Simulation summary

CaMnF6 (R-3m)
functional: PET-OMat-S (machine-learned potential)
lowest Γ-point phonon frequency excluding acoustic modes (imaginary reported as negative): -68.06 cm-1

α-PbO2-type GeO2 (Pbcn)
functional: TM
calculated smallest direct gap: 2.098 eV
lab value: GeO2 (rutile, P42/mnm): band gap 4.68 eV (10 K, optical absorption)

Lu2PtO2 (I4/mmm)
functional: HSE
remark: doubtful
DOS within ~0.2 eV of EF: 0.058 states/eV per atom

SrCaZnGa (Amm2)
functional: LDA
ΔEf: -0.3 eV per atom

W3PN2 (R32)
functional: HSE
calculated bandgap energy: 0.0 eV

RhSn (P63/mmc)
functional: r²SCAN
remark: doubtful
unscreened plasma frequency along c: 4.229 eV
out-of-plane (c-axis) ρλ product: 22.95 10⁻¹⁶ Ω m²

powellite (calcium molybdenum oxide)
functional: LDA
mean high-frequency relative permittivity: 4.045
long-wavelength refractive index n∞ averaged over polarisation directions: 2.011
birefringence Δn (ne − no): 0.007
lab value: refractive index 1.97 (powellite, at 589 nm, single listed index), size of the birefringence 0.011 (powellite, at 589 nm)

MgInAlO4 (R3m), uniaxially strained by -1% along [0001]
functional: r2SCAN50
calculated bandgap energy: 7.8 eV

LiMn2GaO4 (I-42m)
functional: r²SCAN
remark: not the ground state
lowest Γ-point phonon frequency excluding acoustic modes (imaginary reported as negative): 150.8 cm-1

V3Cr (Immm)
functional: GGA-PBEsol
remark: without LO-TO splitting
maximum zone-center phonon frequency (no LO-TO splitting): 301 cm-1

VCu3 (I4/mmm), on the lattice of VNi3
functional: MACE-MPA-0 (machine-learned potential)
remark: without LO-TO splitting
maximum zone-center phonon frequency (no LO-TO splitting): 279 cm-1

ordered Sc0.25Al0.75N (P3m1)
functional: GW (G0W0@LDA)
calculated bandgap energy: 4.4 eV

Au4Cu (I4/mmm)
functional: GGA-PBEsol
remark: without LO-TO splitting
maximum zone-center phonon frequency (no LO-TO splitting): 201 cm-1

Ca2AlGaTa2O10 (C2)
functional: GGA-PBEsol
total (electronic + ionic) dielectric constant: 32

MgCd3Hg2Te6 (P3m1), under uniaxial strain of +3.6% in the [1-100] direction, other dimensions fixed
functional: GGA-PBEsol
remark: doubtful: differences from other cells or methods may come from unequal k-meshes, smearings or other settings; without LO-TO splitting
maximum zone-center phonon frequency (no LO-TO splitting): 246 cm-1

Sn3S2Se2Te2 (P3m1)
functional: r2SCAN+D3(BJ)
remark: without LO-TO splitting
maximum zone-center phonon frequency (no LO-TO splitting): 300 cm-1

RhIn2 (Fm-3m)
functional: HSE
ΔEf: -0.5 eV per atom

Sr3CdIn6O12Te (R3m)
functional: r²SCAN
calculated bandgap energy: 1.4 eV

beryllium sulphide (BeS) (P42/mnm), (001)-plane biaxial strain: +4.5%
functional: GGA-PBEsol
lowest Γ-point phonon frequency excluding acoustic modes (imaginary reported as negative): 93.77 cm-1
lattice thermal conductivity at 300 K, averaged over x, y and z: 45.66 W/m·K
κL (⊥ c, 300 K): 36.06 W/m·K
κL along the c axis at 300 K: 64.87 W/m·K
average lattice thermal conductivity of the isotopically pure crystal at 300 K: 47.19 W/m·K

MgBe2SeS2 (Cc), under uniaxial strain of +2.4% in the [001] direction, other dimensions fixed
functional: HSE
calculated smallest direct gap: 4.025 eV
strain energy: 4.112 meV atom⁻¹
axial stress under uniaxial loading (tensile positive): 3.035 GPa

Cs2Na2HgP2 (R-3m)
functional: DD-PBE0
calculated smallest direct gap: 1.942 eV

ErTlSe2 (R-3m)
functional: GGA-PBEsol
average volume per atom: 27 Å3/atom

BaRh2Sb (R-3m)
functional: GGA-PBEsol
average volume per atom: 24 Å3/atom

HfNi4Au (F-43m)
functional: PET-OMat-S (machine-learned potential)
bulk modulus K: 191 GPa